{"compound": "tetragonal Sc₆Cu₄AlIn", "space_group": "I4/mmm", "method": "DFT-HSE06", "shear modulus (Hill average) [GPa]": 48.10, "Young's modulus (Hill average) [GPa]": 121.3, "highest zone-centre vibration of the computed cell [cm⁻¹]": 274.8, "Poisson's ratio (Hill average)": 0.261, "longitudinal speed of sound in a polycrystal [km/s]": 5.483, "transverse speed of sound in a polycrystal [km/s]": 3.117}
{"compound": "orthorhombic Cu₂In", "space_group": "Cmcm", "system": "at 2 GPa", "method": "HISS", "volume [Å³ per atom]": 14.8}
{"compound": "rhombohedral InGaZnO₄", "space_group": "R3m", "system": "at 5 GPa", "method": "DFT-PBEsol", "volume [Å³ per atom]": 11.4}
{"compound": "trigonal Li₂BaSe₂", "space_group": "P-3m1", "method": "DFT-PBEsol", "static dielectric constant": 10.4}
{"compound": "monoclinic MgGa₂", "space_group": "C2/c", "experiment": "MgGa2 (phase not stated): formation enthalpy = -34.2 kJ/mol (referred to solid Mg and solid Ga)", "method": "DFT (LDA)", "remark": "doubtful: it includes the strain energy of another functional's geometry", "formation energy [eV per atom]": -0.05}
{"compound": "TlInTe2", "space_group": "I-4m2", "system": "on the lattice of CsInTe2", "method": "TPSSh", "calculated smallest direct gap [eV]": 1.091}
{"compound": "trigonal NaGeAs", "space_group": "P3m1", "method": "SCAN+rVV10", "volume [Å³ per atom]": 23.0}
{"compound": "monoclinic SrZn₂Ge₂", "space_group": "C2/m", "method": "DFT-PBEsol", "density of states within about 0.2 eV of the Fermi level [states/eV per atom]": 0.154, "resistivity times mean free path, ρλ (mean over directions) [10⁻¹⁶ Ω m²]": 60.40}
{"compound": "orthorhombic MgIrZn", "space_group": "Imma", "method": "DFT-PBEsol", "lowest optical phonon at the zone centre (negative if imaginary) [cm⁻¹]": 56.46, "electron-phonon coupling constant λ": 0.350, "electrons' mean free path at 300 K [nm]": 7.148}
{"compound": "rhombohedral Pt₄Hg", "space_group": "R-3m", "method": "r²SCAN+D3(BJ)-ATM", "formation energy [eV per atom]": 0.07}
{"compound": "rhombohedral YCuSe₂", "space_group": "R-3m", "method": "DFT-r2SCAN", "hole mass (harmonic mean over directions) [m_e]": 0.514}
{"compound": "tetragonal CsInSe₂", "space_group": "I-4m2", "method": "DFT-PBEsol", "calculated smallest direct gap [eV]": 1.068}
{"compound": "orthorhombic Rb₂AuI", "space_group": "Cmcm", "method": "MGGAC", "calculated band gap [eV]": 0.72}
{"compound": "tetragonal Rb₂Ca₂AsSb", "space_group": "P4mm", "method": "DFT-PBEsol", "shear modulus (Hill average) [GPa]": 10.76, "Young's modulus (Hill average) [GPa]": 27.46, "elastic constant C11 [GPa]": 42.61, "elastic constant C12 [GPa]": 4.93, "elastic constant C13 [GPa]": 14.21}
{"compound": "trigonal YZr₃Al₈", "space_group": "P3m1", "method": "N12", "density of states within about 0.4 eV of the Fermi level [states/eV per atom]": 0.431}
{"compound": "rhombohedral RbSe₃Br", "space_group": "R3m", "method": "DFT-r2SCAN", "remark": "doubtful", "mean electron effective mass [electron masses]": 1.90}
{"compound": "α-Si₃N₄", "system": "+6.75% shear strain between [0001] and [11-20]", "experiment": "unstrained Si3N4 (P63/m): electronic permittivity = 4; unstrained Si3N4 (α, P31c): refractive index = 2.1 (single crystal)", "method": "DFT-PBEsol", "lowest optical phonon at the zone centre (negative if imaginary) [cm⁻¹]": 189.1, "mean electronic relative permittivity": 4.362, "long-wavelength refractive index (mean over directions)": 2.088}
{"compound": "CaYSb", "space_group": "P4/nmm", "method": "DFT-PBEsol", "density of states within about 0.2 eV of the Fermi level [states/eV per atom]": 1.066, "shear modulus (Hill average) [GPa]": 30.32, "Young's modulus (Hill average) [GPa]": 75.04, "elastic constant C11 [GPa]": 80.95, "elastic constant C12 [GPa]": 26.62, "elastic constant C13 [GPa]": 27.64}
{"compound": "trigonal Ga₅AlN₄As₂", "space_group": "P3m1", "system": "on the lattice of Ga5AlN4P2", "method": "DFT-HSE06", "density of states within about 0.4 eV of the Fermi level [states/eV per atom]": 0.069}
{"compound": "hexagonal CdSnSSe", "space_group": "P-6m2", "method": "PBEsol+U", "volume [Å³ per atom]": 23.3}
{"compound": "monoclinic Sr₃Al₂As₃P", "space_group": "C2", "system": "-2.4% uniaxial strain along [100]", "method": "DFT-r2SCAN", "energy relative to the unstrained cell [meV/atom]": 3.930, "uniaxial stress, positive in tension [GPa]": -1.944}
{"compound": "triclinic MgIn₂Se₃S", "space_group": "P1", "method": "DFT-PBEsol", "mean electron effective mass [electron masses]": 0.16}
{"compound": "WMoRuPt", "space_group": "Ama2", "system": "on the lattice of NbMoRuPt", "method": "DFT-r2SCAN", "density of states within about 0.2 eV of the Fermi level [states/eV per atom]": 0.706}
{"compound": "tetragonal Mg₂SiSn", "space_group": "I4/mmm", "method": "HISS+SOC", "calculated band gap [eV]": 0.00}
{"compound": "rhombohedral NaSbSe₂", "space_group": "R3m", "method": "rSCAN", "formation energy [eV per atom]": -0.69}
{"compound": "MgCdZn4Se2Te4", "space_group": "C222", "method": "r²SCAN+SOC", "volume [Å³ per atom]": 28.3}
{"compound": "cubic Ra₂LaAsO₆", "space_group": "Fm-3m", "method": "optB88-vdW", "volume [Å³ per atom]": 15.6}
{"compound": "orthorhombic V₂BC", "space_group": "Amm2", "method": "DFT-PBEsol", "remark": "without LO-TO splitting", "highest zone-center phonon frequency [cm⁻¹]": 681}
{"compound": "trigonal Ca₃SeTe₂", "space_group": "P-3m1", "method": "PBEsol+D3(BJ)", "remark": "doubtful: it includes the strain energy of another functional's geometry", "formation energy [eV per atom]": -1.78}
{"compound": "tetragonal Mg₄PdCu", "space_group": "I422", "method": "DFT (LDA)", "volume [Å³ per atom]": 17.5}
{"compound": "tetragonal SrYAg₂", "space_group": "P4/mmm", "method": "DFT-HSE06", "remark": "doubtful: the average over energy may be far from the value at the Fermi level itself, and can even change the other way", "density of states within about 0.2 eV of the Fermi level [states/eV per atom]": 0.665}
{"compound": "monoclinic Cs₅H₃F₂", "space_group": "C2/m", "system": "-1.2% biaxial strain in the (001) plane", "method": "DFT-r2SCAN", "lowest optical phonon at the zone centre (negative if imaginary) [cm⁻¹]": 36.41, "mean electronic relative permittivity": 2.664, "long-wavelength refractive index (mean over directions)": 1.632}